{"compound": "VLiO2", "space_group": "C2/m, #12", "method": "HSE06", "calculated band gap E_g [eV]": 2.36}
{"compound": "CdY2Li2Te5", "space_group": "P3m1, #156", "method": "HSE06", "calculated band gap E_g [eV]": 1.14}
{"compound": "PdBrCl", "space_group": "Pc, #7", "method": "HSE06", "calculated band gap E_g [eV]": 1.79}
{"compound": "ilmenite-type SnZnO3", "lab value": "band gap 3.7 eV (powder, optical absorption)", "method": "r²SCANh", "calculated band gap E_g [eV]": 3.21}
{"compound": "Na2Nb3B12", "space_group": "R-3m", "method": "PBE", "calculated band gap E_g [eV]": 0.00}
{"compound": "UMgRa2O6", "space_group": "P63mc, #186", "method": "r2SCAN", "calculated band gap E_g [eV]": 2.40}
{"compound": "LiBF4", "space_group": "Cmcm, #63", "method": "r²SCAN0", "calculated band gap E_g [eV]": 12.61}
{"compound": "CrAsO4", "space_group": "P21/c", "method": "PBE", "calculated band gap E_g [eV]": 0.68}
{"compound": "Au2YLuSi2", "space_group": "P-6m2, #187", "method": "r2SCAN", "calculated band gap E_g [eV]": 0.00}
{"compound": "Pd3Rb2Se4", "space_group": "Fddd, #70", "method": "HSE06", "calculated band gap E_g [eV]": 1.64}
{"compound": "LaNa3Br6", "space_group": "C2, #5", "method": "HSE06", "calculated band gap E_g [eV]": 5.56}
{"compound": "Al2Si5O13", "space_group": "C2, #5", "method": "r²SCAN+D4", "calculated band gap E_g [eV]": 5.04}
{"compound": "Cs3RbTe6", "space_group": "Pm", "method": "HSE06", "calculated band gap E_g [eV]": 1.42}
{"compound": "Cs2Al2O9As2", "space_group": "P-1, #2", "method": "r2SCAN", "calculated band gap E_g [eV]": 4.79}
{"compound": "AlCuNa2As2", "space_group": "Pccm, #49", "method": "HSE06", "calculated band gap E_g [eV]": 1.34}
{"compound": "LiScTiO4", "space_group": "Cmcm", "method": "HSE06", "calculated band gap E_g [eV]": 5.06}
{"compound": "Tl3AsO4", "space_group": "P63", "method": "HSE06", "calculated band gap E_g [eV]": 3.39}
{"compound": "MoNaK2F6", "space_group": "Fm-3m, #225", "method": "HSE06", "calculated band gap E_g [eV]": 4.32}
{"compound": "CuPt-ordered InGaP2", "space_group": "R3m", "lab value": "band gap 1.85 eV (CuPt-ordered, 298 K, ordered alloy, smallest gap observed)", "method": "DD-RSH-CAM with spin-orbit coupling", "calculated band gap E_g [eV]": 1.52}
{"compound": "CaBi2Cl2", "space_group": "P-3m1", "method": "HSE06", "calculated band gap E_g [eV]": 0.00}
{"compound": "CaF2", "space_group": "I41/amd, #141", "lab value": "CaF2 (Fm-3m): band gap 11.8 eV", "method": "PBE", "calculated band gap E_g [eV]": 6.78}
{"compound": "Rh3Cr4Ge", "space_group": "P4/mmm, #123", "method": "PBE", "calculated band gap E_g [eV]": 0.00}
{"compound": "MnLi2SiO4", "space_group": "Cmc21, #36", "method": "PBE", "calculated band gap E_g [eV]": 2.05}
{"compound": "PbNiO3", "space_group": "Pnma", "method": "r²SCAN+rVV10", "calculated band gap E_g [eV]": 0.00}